DFT results

* Zr2Sb2O7 (space group C2/c): r2SCAN ε$_{∞}$ 5.18, min ω$_{opt}$(Γ) -110 1/cm, highest zone-centre vibrational frequency including the LO shift 722 1/cm
* argutite (germania): r2SCAN ε$_{∞}$ 4.03, min ω$_{opt}$(Γ) 170 1/cm, highest zone-centre vibrational frequency including the LO shift 849 1/cm; vs experiment: electronic permittivity 4.4 (along c)
* monoclinic Pb$_{2}$WO$_{5}$ (space group C2/m, No. 12): r2SCAN ε$_{∞}$ 4.20, min ω$_{opt}$(Γ) 33 1/cm, highest zone-centre vibrational frequency including the LO shift 946 1/cm
* hexagonal yttrium orthoaluminate (space group P6$_{3}$cm, No. 185): r2SCAN ε$_{∞}$ 3.54, min ω$_{opt}$(Γ) 100 1/cm, highest zone-centre vibrational frequency including the LO shift 863 1/cm; vs experiment: YAlO3 (orthorhombic distorted perovskite (Pbnm), Pnma): electronic permittivity 3.7 (single crystal, along c, 300 K, spectroscopic ellipsometry)